| Compound | Space group | System | expt. | Functional | Remark | Result |
|---|---|---|---|---|---|---|
| LaZrSbO6 | P312, no. 149 | - | - | r2SCAN | - | V/N 14.5 Å³ per atom |
| (111)-oriented TiCoPt surface | Cmcm, no. 63 | - | - | r2SCAN | - | vacuum work function 4.29 eV |
| chalcopyrite CdSiAs2 | - | - | formation enthalpy -74.5 kJ/mol | r2SCAN | - | ΔH_f -0.20 eV atom⁻¹ |
| (22-1)-oriented AlB15As8P8 surface | C2, no. 5 | - | - | r2SCAN | may be polar | surface formation energy 1.59 J m⁻² |
| Pb4Sb3 | R-3m, no. 166 | - | - | r2SCAN+rVV10 | - | V/N 32.3 Å³ per atom |
| NdTa3O9 | P21/m, no. 11 | - | - | HSE06 | - | ρ_calc 8.24 g/cm^3; energy relative to competing phases -6 meV atom⁻¹ |
| Tb2FeSi2 | C2/m | - | volume 19.24 Å³/atom (diffraction) | r2SCAN+rVV10 | - | V/N 19.4 Å³ per atom |
| Cd5Se4S | P3m1, no. 156 | - | - | the study of doping limits (r2SCAN+rVV10, against HSE06's band edges) | - | n-type dopability limit below the conduction-band minimum (CBM) -0.79 eV; E_pin(p-type) − E_VBM -0.23 eV; lower of the two doping limits, each measured into the gap from its band edge -0.79 eV |
| (105)-oriented LaPtSn2 surface | Immm, no. 71 | - | - | RPBE | - | energy of hydrogen adsorption with the revised Perdew–Burke–Ernzerhof (RPBE) functional 0.07 eV |
| CrHf14ZrO32 | P1, no. 1 | - | - | r2SCAN | the magnetic order is undecided | maximum on-site magnetic moment 1.76 μB; saturation magnetic polarisation J_s 0.04 T; energy gain of the FM state over the most stable alternative spin configuration 0.0 meV per magnetic atom |
| BaSnO3 | C2/c, no. 15 | - | BaSnO3 (Pm-3m): bulk modulus 145.87 GPa (ceramic, 298 K, 95% dense, derived from measured E and G) | r2SCAN | - | bulk modulus K 52 GPa |
| BaYCuTe3 | Cmcm | - | - | HSE06 | - | calculated band gap E_g 1.18 eV |
| RaCrO4 | I41/a | - | - | r2SCAN | - | total magnetic moment per atom 0.00 μ_B/atom |
| NaTl-type LiZn | - | - | volume 15.14 Å³/atom (diffraction) | PBEsol | - | V/N 13.9 Å³ per atom |
| (20-21)-oriented BaFe2Al9 surface | P6/mmm, no. 191 | - | - | r2SCAN | - | vacuum work function 3.97 eV |
| Zr4Zn3 | P6/mmm | (21-30) surface | - | r2SCAN | - | surface formation energy 1.85 J m⁻² |
| (110)-oriented Ba3O2Br surface | P21/m, no. 11 | - | - | r2SCAN | - | vacuum work function 2.05 eV |
| TiWNi6 | P4/mmm | - | - | r2SCAN | - | V/N 11.6 Å³ per atom |
| (011)-oriented Sr8Cr7WO32 surface | P1, no. 1 | spin-unpolarized | - | r2SCAN | - | surface formation energy 0.39 J m⁻² |
| (111)-oriented polar orthorhombic HfO2 surface | Pca21, no. 29 | - | - | r2SCAN | may be polar | surface formation energy 1.65 J m⁻² |
| Zr3As | P42/n, no. 86 | - | - | r2SCAN+rVV10 | - | ρ_calc 7.03 g/cm^3; energy relative to competing phases -51 meV atom⁻¹; energy of cohesion 6.10 eV atom⁻¹; total DOS at the Fermi energy 0.68 per eV per atom |
| IrZn15 | P-6m2 | - | - | revTPSS | - | ΔH_f -0.07 eV atom⁻¹ |
| Ba2CdO3 | Immm, no. 71 | - | - | HSE06 | - | calculated direct band gap 1.82 eV; calculated E_g^SOC 1.81 eV |
| monoclinic NiP2 | C2/c, no. 15 | - | formation enthalpy -129.3 kJ/mol (298 K, relative to white phosphorus) | r2SCAN+rVV10 | - | ΔH_f -0.42 eV atom⁻¹ |